Simulation summary

compound	symmetry	system	method	volume per atom [A^3/atom]	experiment
trigonal PbSi5C6	No. 156	-	PET-OMAD-S+D3(BJ) (machine-learned potential)	11.3	-
trigonal InCu	No. 156	-	DFT-PBE	19.0	-
BaPbSn2O6	P4/mmm	+0.5% uniaxial strain along [100]	SevenNet-l3i5 (machine-learned potential)	14.4	-
Mo3CrN4	C2/m	at 10 GPa	DFT-r2SCAN	9.4	-
cubic PdNa2I6	No. 225	-	DFT-PBEsol	35.4	-
PbZn2SeTe2	Imm2	-	DFT-r2SCAN	31.8	-
orthorhombic Ru3NbTaTi	No. 38	under biaxial strain of -3.6% in the (010) plane	DFT-PBEsol	14.5	-
rhombohedral RuRe	No. 166	-	DFT-PBEsol	14.0	-
orthorhombic Fe4NdC	No. 62	-	DFT-PBE	13.0	-
GaP	-	under biaxial strain of -1% in the (001) plane	GFN1-xTB (tight binding)	22.3	unstrained GaP (F-43m): volume 20.24 Å³/atom (diffraction)
orthorhombic Fe2Cr2TiZr	No. 38	-	DFT-PBE	13.8	-
Sr2TiSnO6	P4/mmm	P4/mmm order with 67% unlike pairs	DFT-PBEsol	12.6	-
W2Se3Te	P3m1	-	r²SCAN+D3(BJ)	21.7	-
rhombohedral NbTaCSi	No. 160	-	PET-OMat-S (machine-learned potential)	14.3	-
rhombohedral MoTaC2	No. 166	-	DFT-PBEsol	10.6	-
monoclinic Zr5HfN6	No. 8	under biaxial strain of -1.6% in the (001) plane	PET-MAD-S 1.6 (machine-learned potential)	11.7	-
monoclinic SnGe4SiN8	No. 6	-2.4% uniaxial strain parallel to [100]	DFT-PBEsol	12.5	-
rhombohedral SnZn5	No. 155	5 GPa	DFT (LDA)	15.3	-
orthorhombic MoWN2	No. 25	under biaxial strain of +1% in the (010) plane	SevenNet-0 (machine-learned potential)	10.6	-
orthorhombic Ir4YSrC4	No. 22	4 GPa	PET-MAD-S 1.6 (machine-learned potential)	14.1	-
rhombohedral SbBNAs	No. 160	-	PBE+D3(BJ)	16.5	-
monoclinic Cu2GeSe3	No. 8	-	DFT-PBEsol	21.5	Cu2GeSe3 (Cc): volume 21.48 Å³/atom (293 K, diffraction)
monoclinic Pt3ZrSi3Ge	No. 6	8 GPa	DFT-PBE	15.5	-
beta-SrSi2	I41/amd	-2.4% uniaxial strain along [001]	DFT-r2SCAN	22.5	unstrained SrSi2 (I41/amd): volume 22.63 Å³/atom (diffraction)